First-principles data

| crystal | space group | case | theory | remark | result | experiment |
|---|---|---|---|---|---|---|
| ordered Mg3P0.5As1.5 | R-3m, #166 | - | HSE06 hybrid DFT | - | calculated electronic band gap 1.33 eV | - |
| Co7Si4 | P-6m2, #187 | moments aligned ferromagnetically | DFT (PBE) | - | average volume per atom 11.3 Å^3/atom | - |
| GaSc5N6 | P-6m2, #187 | under uniaxial strain of +1.5% in the [0001] direction | PET-OMat-S (machine-learned potential) | - | average volume per atom 13.4 Å^3/atom | - |
| L10 TiRh | - | (110) in-plane biaxial strain of -3% | DFT (PBE) | - | average volume per atom 14.6 Å^3/atom | unstrained TiRh (P4/mmm): volume = 14.60 Å³/atom (diffraction) |
| MnFeNi6 | P4/mmm, #123 | - | MEAM (force field) | - | B0 180 GPa | - |
| BiSb3Se3Te3 | R3m, #160 | under biaxial strain of +2.4% in the (001) plane, other dimensions fixed | PBE+D3(BJ) | - | energy relative to the unstrained structure 10.84 meV per atom; average in-plane normal stress (+ tensile, − compressive) 2.345 GPa | - |
| Co2PtNi | Cmmm, #65 | - | DFT-LDA | doubtful: it includes the strain energy of another functional's geometry | E_f 0.01 eV atom⁻¹ | - |
| beta-iron monoboride | - | - | MACE-MPA-0 (machine-learned potential) | - | E_f -0.39 eV atom⁻¹ | formation enthalpy = -71.2 kJ/mol (orthorhombic) |
| MoSe2 (molybdenum diselenide) | - | free-standing 2D crystal | HSE06@PBE | - | calculated smallest direct gap 2.087 eV | - |
| fluorite-type barium fluoride | - | (110) in-plane biaxial strain of -2% | HSE06@PBE | - | calculated smallest direct gap 8.787 eV | unstrained BaF2 (Fm-3m): smallest direct gap = 11.0 eV (far-UV reflectance) |
| NbV | Cmmm, #65 | (010) in-plane biaxial strain of -1.2% | DFT (PBE) | - | softest optical mode frequency at q = 0 (negative if unstable) 137.0 1/cm | - |
| CoPtPdNi | P4mm | - | SCAN | - | average DOS within approximately ±0.2 eV of the Fermi level 0.976 states/eV per atom; average vF 3.688 10⁵ m/s; spin polarization ratio near the Fermi energy -70.25 %; largest single-site spin moment (m_max) 2.189 μ_B | - |
| La2O3 (lanthanum oxide) | P6/mmm, #191 | initially P-62m | DFT (PBE) | - | average volume per atom 23.1 Å^3/atom | La2O3 (Ia-3): volume = 18.62 Å³/atom (diffraction) |
| Ge2N2O | Cmc21, #36 | under uniaxial strain of -1% in the [001] direction | DFT (PBEsol) | - | average volume per atom 13.9 Å^3/atom | unstrained Ge2N2O (Cmc21): volume = 13.68 Å³/atom (diffraction) |
| SrPbTi2O6 | Pmm2 | on the lattice of BaPbTi2O6 | PBE+U | - | calculated electronic band gap 2.20 eV | Pb0.5Sr0.5TiO3 (alloy): optical gap = 3.55 eV (film) |
| CsYHgSe3 | Cmcm, #63 | (001) in-plane biaxial strain of -1% | DFT-LDA | - | directionally averaged hole effective mass (harmonic mean) 0.371 m_0; energy relative to the unstrained structure 1.307 meV per atom; average in-plane normal stress (+ tensile, − compressive) -0.738 GPa | - |
| La2NiSnO6 | P21/c, #14 | collinear AFM, moments changing sign from one (001) plane to the next | DFT (PBE) | - | net spin moment 0.00 μB/atom | - |
| SnGeSiO6 | P2 | - | DFT-LDA | - | calculated smallest direct gap 2.627 eV | - |
| YIn2N3 | Immm, #71 | - | DFT (PBE) | doubtful: the gap is so narrow that the bands may be inverted | directionally averaged hole effective mass (harmonic mean) 0.461 m_0 | - |
| MgSnO2 | P4mm, #99 | - | MACE-MPA-0+D3(BJ) (machine-learned potential) | - | average volume per atom 16.8 Å^3/atom | - |
| rock-salt strontium oxide | - | - | DFT (PBE) | - | directionally averaged hole effective mass (harmonic mean) 0.845 m_0; VRH shear modulus G 55.74 GPa; E_Hill 137.3 GPa; elastic stiffness coefficient c11 162.7 GPa; elastic stiffness coefficient c12 46.64 GPa | shear modulus = 58.7 GPa (300 K, Hill average of single-crystal elastic constants), Young's modulus = 146.9 GPa (240 K, Hill average of single-crystal elastic constants), C11 = 172.6 GPa (single crystal, 200 K), C12 = 43.5 GPa (rock salt, single crystal) |
| ordered Hf0.25Ti0.75Si0.75Ge0.25 | Pm, #6 | under uniaxial strain of +1% in the [001] direction | rev-vdW-DF2 | - | average DOS within approximately ±0.2 eV of the Fermi level 0.318 states/eV per atom | - |
| Na5MnO5 | C2/c, #15 | moments aligned ferromagnetically | r2SCAN meta-GGA | - | largest single-site spin moment (m_max) 1.953 μ_B | - |
| MgAg2SiS4 | I-4 | +3% biaxial strain in the (001) plane | HSE06@PBE | - | calculated smallest direct gap 3.047 eV | - |